First-principles data

K2SnSe3 in P-1
functional: r2SCAN
lattice constant a: 6.939 Å
unit cell dimension b: 7.651 Å
c-axis length: 8.683 Å
ρ: 3.544 g cm⁻³
mean NN distance: 2.795 Å
min. Se–1NN distance: 2.475 Å
lab value: density = 3.53 g/cm³ (triclinic, single crystal, calculated from X-ray cell)

Li2Be2PAs in P4mm
functional: PET-OMAD-S (machine-learned potential)
remark: without LO-TO splitting
highest Γ-point phonon frequency: 586 cm-1

W$_2$NbS$_3$Se$_3$ in Cm, monoclinic
functional: r2SCAN
D(E) averaged from about 0.2 eV below to about 0.2 eV above E$_F$: 0.312 states/eV per atom

LiBeP in P-6m2
functional: LDA+SOC
calculated E$_g$: 0.00 eV

ZrAuHg$_4$ in P6/mmm, hexagonal
functional: SevenNet-l3i5 (machine-learned potential)
V/N: 21.6 Å3/atom

InAl$_2$NP$_2$ in P3m1, trigonal, at 4 GPa
functional: r2SCAN
V/N: 17.9 Å3/atom

CoPdAgIn in Pmmm
functional: HSE06
magnetic moment per atom: 0.48 μ_B/atom

Cd$_5$HgSe$_6$ in P3m1, trigonal
functional: HSE06
remark: doubtful: it includes the strain energy of another functional's geometry
formation energy: -0.69 eV/atom

Y$_2$ScSi$_6$ in P6/mmm, hexagonal
functional: r2SCAN
remark: doubtful
D(E) averaged from about 0.2 eV below to about 0.2 eV above E$_F$: 0.550 states/eV per atom

Ta$_4$N$_3$ in I4/mmm, tetragonal, uniaxial [001] strain of +0.8%
functional: LDA
D(E) averaged from about 0.2 eV below to about 0.2 eV above E$_F$: 0.322 states/eV per atom
E(ε) − E(0): 1.482 meV per atom
uniaxial normal stress (compression negative): 5.100 GPa

Ag$_2$AuCu$_5$ in Cmmm, orthorhombic
functional: EAM (force field)
remark: doubtful: it relaxed to a cell whose proportions differ from the given one's by over 8%
V/N: 14.1 Å3/atom

Sr$_2$IrZn in Amm2, orthorhombic
functional: SCAN
remark: doubtful: it includes the strain energy of another functional's geometry
formation energy: -0.31 eV/atom

YTeH in P-6m2
functional: PBEsol+SOC
hole eff. mass (directional harmonic avg.): 0.179 m_0

Cs2MoOCl5 in I4mm
functional: r2SCAN
V/N: 30.3 Å3/atom

Mo$_6$AlGe in Pm$\bar{3}$, cubic
functional: r2SCAN
ρ: 9.273 g cm⁻³
mean NN distance: 2.545 Å
lattice constant a: 4.945 Å
Ge–neighbour distance averaged over the 12 closest atoms: 2.764 Å
Al–neighbour distance averaged over the 12 closest atoms: 2.765 Å

Cd3HgS2Se2 in R3m, +2% biaxial strain in the (10-10) plane
functional: PET-MAD-S 1.6 (machine-learned potential)
remark: without LO-TO splitting
highest Γ-point phonon frequency: 274 cm-1

PtAu$_2$Cu$_4$ in I4/mmm, tetragonal
functional: HSE06
V/N: 15.5 Å3/atom

Ga$_2$AlNP$_2$ in Imm2, orthorhombic, under biaxial strain of -2% in the (001) plane
functional: N12
V/N: 16.0 Å3/atom

MgMnCo2 in P4/mmm, -2.25% biaxial strain in the (001) plane
functional: HSE03
remark: doubtful: it relaxed to a cell whose proportions differ from the given one's by over 8%
V/N: 15.1 Å3/atom

CaAlNbIr$_2$ in I$\bar{4}$m2, tetragonal
functional: PET-OMat-S (machine-learned potential)
remark: without LO-TO splitting
highest Γ-point phonon frequency: 314 cm-1

Nb$_3$CoAl$_3$Ga$_2$ in P$\bar{6}$2m, hexagonal
functional: HSE12
remark: doubtful: the cell isn't fully relaxed
calculated E$_g$: 0.00 eV

EuNiZnAl$_2$ in I4mm, tetragonal
functional: r2SCAN
magnetic moment per atom: 1.38 μ_B/atom

L21 TiCo$_2$Ge
functional: PBEsol
lowest optical phonon frequency at Γ (imaginary shown as negative): 215.2 cm-1

NiSe$_2$ (nickel diselenide) in P$\bar{3}$m1, trigonal
functional: r²SCAN+rVV10
V/N: 18.0 Å3/atom
lab value: NiSe2 (Pa-3): volume = 17.65 Å³/atom (diffraction)

NaGaS2 in P-3m1
functional: PBEsol
electron effective mass: 0.45 m_0

NbAu$_4$ in C2/m, monoclinic
functional: r2SCAN
shear sound speed (polycrystalline): 1.196 km s⁻¹
Debye temperature Θ$_D$ from the average sound velocity: 156.2 K

Sc4Ir3 in R-3m
functional: r2SCAN
lattice constant a: 4.518 Å
c-axis length: 22.08 Å
ρ: 9.655 g cm⁻³
mean NN distance: 2.747 Å

Mg$_3$SnS$_4$ in P4/mmm, tetragonal
functional: WC
calculated E$_g$: 0.00 eV

CsH$_2$I in Pmmn, orthorhombic, (001)-plane biaxial strain: +2.4%, cell clamped out of plane
functional: GW (G₀W₀@LDA)
calculated E$_g$: 6.48 eV

CuAl$_2$AsSe$_2$ in I$\bar{4}$m2, tetragonal
functional: HSE06
calculated direct gap E$_g$,dir: 1.829 eV

orthorhombic palladium monosilicide, under biaxial strain of -3% in the (001) plane
functional: r2SCAN
calculated E$_g$: 0.00 eV
lab value: unstrained PdSi (B31, Pnma): band gap = 0 eV (a metal, no gap)

BaCu2 in P6/mmm
functional: LDA
lowest optical phonon frequency at Γ (imaginary shown as negative): 104.4 cm-1